{"compound": "orthorhombic LiTiO5P", "method": "G₀W₀@r2SCAN, before the exciton", "calculated band gap by G0W0, before the exciton [eV]": 6.10}
{"compound": "V3Fe2SiN", "space_group": "Fd-3m", "system": "no spin", "method": "r²SCAN", "density [g/cm³]": 6.86, "cohesive energy [eV/atom]": 5.31, "states at Fermi level [per eV per atom]": 0.90}
{"compound": "V3CrN4", "space_group": "P-6m2, #187", "system": "(11-20) surface plane, no spin", "method": "r²SCAN", "work function [eV]": 4.84}
{"compound": "W6BaBr11Cl3", "space_group": "R3, #146", "system": "(01-15) surface plane", "method": "r²SCAN", "surface energy [J/m²]": 0.20}
{"compound": "NbScN2", "space_group": "P63/mmc, #194", "method": "r²SCAN", "density [g/cm³]": 6.38, "cohesive energy [eV/atom]": 6.88}
{"compound": "Cd6Cs6Te11", "space_group": "P1, #1", "system": "no spin", "method": "r2SCAN+rVV10", "calculated least direct gap [eV]": 0.51}
{"compound": "Mo2N", "space_group": "I41/amd", "system": "(105) surface", "method": "r²SCAN", "surface energy [J/m²]": 2.42}
{"compound": "hexagonal Mn3Ge", "space_group": "P63/mmc, #194", "experiment": "bulk modulus 66 GPa (hexagonal, resonant ultrasound spectroscopy)", "method": "r²SCAN", "bulk modulus [GPa]": 70}
{"compound": "TbGeH2", "space_group": "Cmcm, #63", "method": "r²SCAN", "remark": "4f moments left out", "net moment [μB per atom]": 0.00}
{"compound": "Bi2O3", "space_group": "Iba2, #45", "method": "HSE", "net moment [μB per atom]": 0.00}
{"compound": "In5As3Se3", "space_group": "Pmm2", "method": "AMSET without the carriers' screening of phonons (r2SCAN's bands fitted to HSE06's, with spin-orbit coupling)", "mobility of electrons at 600 K by AMSET [cm²/(V s)]": 277, "peak power factor with electrons at 600 K by AMSET [μW/(cm K²)]": 4.7, "Seebeck coefficient with 10¹⁹ electrons per cm³ at 600 K by AMSET [μV/K]": -122, "peak figure of merit with electrons at 600 K for an assumed lattice": 0.24, "mobility of electrons at 600 K by AMSET along the second-best axis [cm²/(V s)]": 269, "rate at which polar phonons scatter electrons in the pure crystal at 600 K [per ps]": 56.5}
{"compound": "Sn2FeSbO8", "space_group": "P2, #3", "system": "(0 0 1) surface plane", "method": "r2SCAN+U", "surface energy [J/m²]": 2.70}
{"compound": "TiTe3O8", "space_group": "Ia-3, #206", "experiment": "density 5.57 g/cm³ (winstanleyite, measured specific gravity)", "method": "HSE06+D3", "calculated least direct gap [eV]": 4.14, "density [g/cm³]": 5.82, "energy above competing phases [meV/atom]": -14}
{"compound": "HgPbS", "space_group": "P21/m, #11", "method": "r2SCAN+rVV10", "energy of formation [eV per atom]": -0.30}
{"compound": "Mn5HgTl2Rb2Te8", "space_group": "P21212, #18", "method": "r2SCAN+rVV10", "density [g/cm³]": 5.96, "energy above competing phases [meV/atom]": 13, "cohesive energy [eV/atom]": 3.12}
{"compound": "CuAgB2Se4", "space_group": "I-4, #82", "system": "temperature: 900, bands: hse06, doping: 19", "method": "r2SCAN's bands fitted to HSE06's (with spin-orbit coupling)", "band gap of the bands used, in HSE06 with spin-orbit coupling, negative for an overlap [eV]": 2.58}
{"compound": "Ac2O3", "space_group": "C2/m", "experiment": "Ac2O3 (P-3m1): volume 18.16 Å³/atom (diffraction)", "method": "r²SCAN", "volume [Å³ per atom]": 18.5}
{"compound": "InMg2SbTe2", "space_group": "P3m1, #156", "system": "start: r²SCAN, carriers: holes", "method": "G₀W₀@r2SCAN", "remark": "or more", "hole mass by G0W0, in the heaviest direction [mₑ]": 50}
{"compound": "Ba3Li2Te2F4", "space_group": "I4/mmm, #139", "system": "wavelength: 193", "method": "HSE06 with independent particles, at long wavelengths", "long-wave refractive index by independent particles on HSE06's bands": 1.98, "long-wave birefringence by independent particles on HSE06's bands": 0.053}
{"compound": "TlSbO2", "space_group": "Pbcm, #57", "system": "gap: HSE06, wavelength: 248, period: 100, width: 30, height: 150", "method": "Meep, on PBEsol with the gap of HSE06", "wire-grid extinction ratio at 248 nm [dB]": 39.7, "wire-grid transmittance at 248 nm [%]": 42}
{"compound": "Ge4SeS3", "space_group": "P-1, #2", "method": "TASK", "calculated excess of the least direct gap over the band gap in TASK [eV]": 0.00}
{"compound": "Ga2SnTe4", "space_group": "I422", "method": "r2SCAN+rVV10", "net moment [μB per atom]": 0.00}
{"compound": "Ti2Be2Ba4NaB6O18Cl3", "space_group": "P42nm, #102", "method": "GGA-PBEsol", "density [g/cm³]": 3.72}
{"compound": "RbSn2P2", "space_group": "R-3m", "method": "r²SCAN", "volume [Å³ per atom]": 27.5}
{"compound": "ZnCuLi4Ge2", "space_group": "P-4m2, #115", "method": "r2SCAN+rVV10, for the best-conducting or the mean polarisation", "energy of the lowest plasmon for the best-conducting or the mean polarisation [eV]": 1.75}
{"compound": "MgDy2Ge2", "space_group": "P4/mbm, #127", "method": "r²SCAN", "shear modulus [GPa]": 62, "Young's modulus [GPa]": 148}
{"compound": "tetragonal PbTeO3", "method": "r2SCAN, from the elastic constants", "longitudinal sound speed of a polycrystal [km/s]": 2.94, "shear sound speed of a polycrystal [km/s]": 1.69, "Debye temperature from the elastic constants [K]": 213}
{"compound": "Sc4Ga4Ti8TaNb3Sb4O48", "space_group": "Cm", "system": "(100) surface", "method": "r²SCAN", "surface energy [J/m²]": 1.09}
{"compound": "InGeAsS", "space_group": "R3m", "method": "r2SCAN+rVV10", "shear modulus [GPa]": 21, "Young's modulus [GPa]": 52}
{"compound": "Sc5S4Cl2", "space_group": "P-3m1, #164", "system": "spin-orbit: if heavy", "method": "isotropic Eliashberg theory in r2SCAN", "superconducting temperature by isotropic Eliashberg theory [K]": 8.7}
{"compound": "AlGa3Sb2As2", "space_group": "P-4m2, #115", "system": "start: r²SCAN, carriers: holes", "method": "G₀W₀@r2SCAN, with spin-orbit coupling where it matters, averaged at 300 K, over all directions", "mean hole mass by G0W0 [mₑ]": 0.24}
{"compound": "RhCo2Cu3O6", "space_group": "C2/m, #12", "method": "r2SCAN+U", "bulk modulus [GPa]": 192}